Computed values

With r²SCAN, we obtain for Fe substituting for V in B2 VRu (Pm-3m) (6.25% Fe) a lattice parameter a of 2.992 Å, a mean dopant-site bond length (CN = 8) of 2.635 Å and a volumetric strain based on volume per atom of 0.616 %.
With r2SCAN+D3(BJ), we obtain for SnTaS3Se (P3m1) a lattice parameter a of 3.546 Å and a lattice parameter c of 12.00 Å.
Calculations on Ni7PdGe2Si6 (Pm) with r²SCAN yield a lattice parameter a of 7.730 Å, a b of 3.380 Å and a lattice parameter c of 7.766 Å.
With HSE, we obtain for BaLiBO3 (P21/c) a lattice parameter a of 6.516 Å, a b of 7.104 Å, a lattice parameter c of 7.472 Å and a β angle of the conventional unit cell of 118.4 degrees. Experiment gives BaLiBO3 (P21/c) a = 6.372, b = 7.022 Å (diffraction, on the paper's own axes).
With r²SCAN, we obtain for SiBi3O7 (P63) a lattice parameter a of 8.114 Å and a lattice parameter c of 5.361 Å.
With r²SCAN, we obtain for Ba3Mg2 (P4/mmm) a lattice parameter a of 4.368 Å, a lattice parameter c of 24.64 Å, a ρ of 3.253 g/cc, a mean NN distance of 3.836 Å and a closest atom–atom distance of 3.758 Å.
With GGA-PBEsol, we obtain for CoCr2YC (P4/mmm) a lattice parameter a of 4.013 Å, a lattice parameter c of 3.888 Å, a ρ of 6.996 g/cc, a mean NN distance of 2.139 Å and an average distance between Cr and its 2 nearest neighbours of 2.007 Å.
Calculations on substitutional hafnium on the niobium site in MoW4Nb (Amm2) (1 of 6 replaced) with r²SCAN yield a lattice parameter a of 4.520 Å, a b of 3.185 Å, a lattice parameter c of 13.51 Å, a mean dopant-site bond length (CN = 8) of 2.801 Å and a volumetric strain based on volume per atom of 0.356 %.
Calculations on Mg5Zn (R32) with r²SCAN yield a lattice parameter a of 5.345 Å and a lattice parameter c of 15.11 Å.
With r2SCAN+D3(BJ), we obtain for ε-InSe (P-6m2) a lattice parameter a of 4.024 Å and a lattice parameter c of 16.88 Å. Measurements on it find a = 4.005, c = 16.64 Å (X-ray diffraction).
Calculations on RuMoV (P4/nmm) with r²SCAN yield a lattice parameter a of 3.030 Å and a lattice parameter c of 9.281 Å.
Calculations on substitutional copper on the cobalt site (site 2 of 2) in Co4Rh3 (I4/mmm) (1 of 20 replaced) with GGA-PBEsol yield a lattice parameter a of 2.607 Å, a lattice parameter c of 24.55 Å, a mean dopant-site bond length (CN = 12) of 2.558 Å and a volumetric strain based on volume per atom of 0.257 %.